compound, symmetry, case, functional, remark, result, observed
rutile SnO2, P42/mnm, -2% (110) biaxial strain, HSE06, -, computed band gap 3.23 eV, "unstrained SnO2 (rutile, P42/mnm): band gap 3.8 eV (powder, UV-vis-NIR diffuse reflectance)"
SrCuF4, I4/mcm, -, PBEsol, without LO-TO splitting, highest zone-center phonon 486 cm⁻¹, -
BePbSb2, I-42d, -1% (100) biaxial strain, HSE06, -, computed band gap 0.00 eV, -
NbWTi2C4, R3m, -, PET-OMAD-S (machine-learned potential), -, lowest optical phonon at the zone centre (negative if imaginary) 87.39 cm⁻¹, -
Zr3Rh, Pm-3n, -, HSE03+SOC, -, density of states within about 0.2 eV of the Fermi level 1.122 states/eV per atom, -
PbMgSeTe, R3m, -, LDA, doubtful: the gap is so narrow that the bands may be inverted, electron effective mass 0.21 electron masses, -
ilmenite CdSnO3, -, -, HSE06, -, volume 13.0 Å³ per atom, -
CaCdBr2, R-3m, -, PBEsol, -, formation energy -1.41 eV per atom, -
Au4Ag, I4/mmm, -, EAM (force field), -, volume 16.9 Å³ per atom, -
Al2CS, P-4m2, -, PBEsol, -, elastic Debye temperature 667.6 K, -
HgP2, I4122, -, PBEsol, without LO-TO splitting, highest zone-center phonon 449 cm⁻¹, -
Ta3NbAs4P4, P1, -, r2SCAN, -, formation energy -0.64 eV per atom, -
CrCu3Te2Se2, Cmm2, -, PBEsol, -, formation energy -0.16 eV per atom, -
CoSn2, I4/mcm, -, HSE06, -, computed band gap 0.00 eV, -
CsAgO2, C2/c, -, MS2, -, formation energy -0.81 eV per atom, -
SrMgAu2Si2, P-3m1, -, SevenNet-0 (machine-learned potential), without LO-TO splitting, highest zone-center phonon 266 cm⁻¹, -